Compound & Symmetry & Case & Theory & Theoretical energy band gap [eV] & experiment \\
\hline
ScInS2 & R-3m & - & WC & 0.24 & - \\
tetragonal Ag$_4$SnSb & P4mm & - & HISS & 0.00 & - \\
rhombohedral SrPdH$_6$ & R-3m & - & HSE06 & 2.73 & - \\
Ga3GeCN3 & Pm & on the lattice of Ga3SiCN3 & HSE06 & 3.54 & - \\
cubic VCo$_3$Se$_4$ & P-43m & - & PBEsol+DMFT & 0.00 & - \\
AlIn2Ga2As5 & Cm & - & HSE06 & 1.05 & - \\
orthorhombic TiGeO$_4$ & Cmmm & - & rMS-RPBEl & 1.55 & - \\
tetragonal SrAg$_2$GaGe & I4mm & - & GGA-PBEsol & 0.00 & - \\
monoclinic Hg$_3$TeS$_2$ & C2 & same cell size and shape as Cd$_3$TeS$_2$ & HSE06 & 1.46 & - \\
monoclinic Sc$_2$SiSe & C2/m & - & SG4 & 0.00 & - \\
tetragonal BeAuVO$_4$ & I-4 & - & r²SCAN & 1.29 & - \\
CaFeCoSiP & Imm2 & - & rev-vdW-DF2 & 0.00 & - \\
LaCuAlSi2 & I4mm & on the lattice of LaPtAlSi2 & r²SCAN+D3(BJ)-ATM & 0.00 & - \\
MgInZr8Ag2 & I4/mmm & on the lattice of MgInZr8Cu2 & optB88-vdW & 0.00 & - \\
monoclinic Y$_4$HfZr$_3$Sb$_4$ & C2/m & - & HSE06 & 0.00 & - \\
rhombohedral K$_5$CuSb$_2$ & R-3m & - & evGW0@r²SCAN & 1.87 & - \\
trigonal MgCdZnSe$_3$ & P3m1 & - & r²SCANh & 2.17 & - \\
rhombohedral cadmium(II) selenide & R-3m & - & LDA & 0.00 & CdSe (hexagonal, P63mc): band gap 1.7 eV \\
rhombohedral Ga$_2$Al$_5$P$_4$As$_3$ & R3m & same cell size and shape as Ga$_2$Al$_5$P$_4$Sb$_3$ & HSE06 & 1.57 & - \\
M-yttrium orthotantalate & - & - & DD-RSH-CAM & 6.76 & band gap 5.0 eV (transmittance) \\
trigonal CsSrBiBr$_6$ & P312 & - & HSE06 & 4.48 & - \\
tetragonal SrBrI & P4/nmm & - & optB86b-vdW & 3.70 & SrBrI (Pnma): optical gap 5.7 eV (78 K) \\
Hf3TiC4 & Cmmm & - & GGA-PBEsol & 0.00 & - \\
monoclinic BaSr$_5$SSe$_3$Te$_2$ & Cm & - & GGA-PBEsol & 1.64 & - \\